Simulation summary

When Hf$_4$CoAg (P4/mmm, tetragonal) is calculated with GGA-PBEsol, the density ρ is 13.20 g/cc, the energy relative to competing phases is 31 meV atom⁻¹ and the electronic DOS g(E$_F$) is 0.59 per eV per atom.
We ran r²SCAN on hexagonal divanadium nitride and found that its cell volume per atom is 10.3 A^3/atom.
When Zr5NbC5 (C2/m) is calculated with r²SCAN, the magnetization M is 0.00 μB per atom.
We ran a search for surface states (r²SCAN) on Cu$_2$CdSnSe$_2$S$_2$ (C2, monoclinic) and found that its calculated extent of unoccupied surface states into the band gap is 0.00 eV, its calculated extent of occupied surface states into the band gap is 0.00 eV and its calculated total in-gap energy width of surface states is 0.00 eV.
We ran HSE on Ca$_5$Si$_2$N$_6$ (C2/m, monoclinic) and found that its magnetization M is 0.00 μB per atom.
When LuNi4B (P6/mmm) is calculated with r²SCAN, the density ρ is 9.85 g/cc, the energy relative to competing phases is -21 meV atom⁻¹, the E$_{coh}$ per atom is 5.34 eV/atom and the electronic DOS g(E$_F$) is 0.39 per eV per atom.
When a (10-14)-oriented surface of Ti$_3$N$_2$ (R-3c, rhombohedral) is calculated with r²SCAN+rVV10, the specific surface energy is 2.77 J/m2.
We ran r²SCAN on ErPt$_7$ (Fm-3m, cubic) and found that its cell volume per atom is 16.1 A^3/atom.
We ran r²SCAN+rVV10 on Ti$_2$MoPb (P4/mmm, tetragonal) and found that its cell volume per atom is 17.6 A^3/atom.
We ran r²SCAN on Ti$_3$NbN$_2$ (Cmcm, orthorhombic) and found that its calculated E$_g$ is 0.00 eV.
We ran r²SCAN+rVV10 on the (110) surface of AgMg2AlSe4 (I-42m) and found that its specific surface energy is 0.61 J/m2.
When ordered Mg$_{0.8}$Zn$_{0.2}$O (C2/m, monoclinic) is calculated with G₀W₀@r²SCAN, before the exciton, the calculated fundamental gap from G0W0 without electron–hole interaction is 6.54 eV.
When ZrNbTc (I4mm, tetragonal) is calculated with r²SCAN, the ΔH$_f$ is -0.30 eV/atom.
We ran r²SCAN on the (114) surface of ZrTa2B4 (Immm) and found that its work function φ is 3.81 eV.
When Tb4CBi2 (I4/mmm) is calculated with r²SCAN, the ΔH$_f$ is -0.82 eV/atom.
We ran an optimally tuned hybrid (PBE-based, with a spin-orbit correction) on SrWN$_3$ (P1, triclinic) and found that its calculated lowest direct band gap minus fundamental band gap from the optimally tuned hybrid is 0.28 eV.
We ran r²SCAN on Hf$_5$ZrN$_6$ (P-3m1, trigonal) and found that its cell volume per atom is 11.8 A^3/atom.
When AgCuS (Cmcm) is calculated with HSE, the calculated direct gap E$_g$^dir is 1.20 eV, the density ρ is 5.86 g/cc and the energy relative to competing phases is -7 meV atom⁻¹. Measurements on it find a density of 6.26 g/cm³ (stromeyerite, calculated from X-ray cell). Measurements on AgCuS (room-temperature orthorhombic (beta), Cmc21) find a band gap of 1.25 eV (powder, 300 K, diffuse reflectance).
We ran HSE on LaMoO$_4$ (C2/c, monoclinic) and found that its calculated direct gap E$_g$^dir is 1.42 eV, its density ρ is 6.05 g/cc and its energy relative to competing phases is 19 meV atom⁻¹.
When Y$_{12}$Si$_5$S$_{28}$ (P1, triclinic) is calculated with r²SCAN, the ΔH$_f$ is -1.85 eV/atom.
When a neutral Ag-site vacancy (VAg) in Ag$_2$ZnSiSe$_4$ (I-4, tetragonal) (Ag-rich) is calculated with r²SCAN, the defect formation energy is 0.73 eV.
We ran r²SCAN on a (001)-oriented surface of Ca$_2$Ir$_2$Zn (Immm, orthorhombic) and found that its specific surface energy is 0.89 J/m2.
When PaZrCo (Fddd, orthorhombic) is calculated with r²SCAN, the calculated E$_g$ is 0.00 eV.
When a (103)-oriented surface of Pd$_4$Se (P-42$_1$c, tetragonal) is calculated with r²SCAN+rVV10, the specific surface energy is 1.48 J/m2.